Simulation summary

Rb3CuO2 in P2_1/c, monoclinic, temperature: 300 / Boltzmann equation in r2SCAN+U / Tr(κ_ph)/3 at 300 K from the phonon Boltzmann equation at the r2SCAN+U level: 0.77 W/m·K / lowest directional κ_L at 300 K (r2SCAN+U, phonon BTE): 0.70 W/m·K / lattice thermal conductivity anisotropy κ_max/κ_min at 300 K (r2SCAN+U, BTE): 1.23 / mean relative phonon linewidth at 300 K (r2SCAN+U): 7.6 % / off-diagonal share of the phonon thermal conductivity at 300 K (Hubbard-corrected r2SCAN): 38 %
CuCrO2 in P63/mmc, temperature: 300, grain: 1000 / Boltzmann equation in r2SCAN+U (remark: without scattering by spins) / Tr(κ_ph)/3 at 300 K from the phonon Boltzmann equation at the r2SCAN+U level: 69.20 W/m·K / lowest directional κ_L at 300 K (r2SCAN+U, phonon BTE): 63.89 W/m·K / lattice thermal conductivity anisotropy κ_max/κ_min at 300 K (r2SCAN+U, BTE): 1.25 / κ_l,avg (grain size 1000 nm, 300 K, BTE/r2SCAN+U): 50.24 W/m·K [experiment: CuCrO2 (R-3m): thermal conductivity 5.5 W/(m K) (polycrystal, 300 K)]
BeAlTiO3(BO3) in R3, temperature: 300 / Boltzmann equation in r2SCAN+U / Tr(κ_ph)/3 at 300 K from the phonon Boltzmann equation at the r2SCAN+U level: 15.65 W/m·K / lowest directional κ_L at 300 K (r2SCAN+U, phonon BTE): 13.79 W/m·K / lattice thermal conductivity anisotropy κ_max/κ_min at 300 K (r2SCAN+U, BTE): 1.20 / mean phonon Γ/ω at 300 K (r2SCAN+U BTE): 0.88 % / wave-like tunneling fraction of the lattice thermal conductivity at 300 K from the Boltzmann transport equation with r2SCAN+U: 1.90 %
CsMnGaF7 in C2, monoclinic, temperature: 300 / Boltzmann equation in r2SCAN+U (remark: without scattering by spins) / Tr(κ_ph)/3 at 300 K from the phonon Boltzmann equation at the r2SCAN+U level: 1.34 W/m·K / smallest principal value of the r2SCAN+U lattice thermal conductivity tensor at 300 K: 0.71 W/m·K / ratio of the largest to the smallest principal lattice thermal conductivity at 300 K in r2SCAN with a Hubbard U correction: 2.4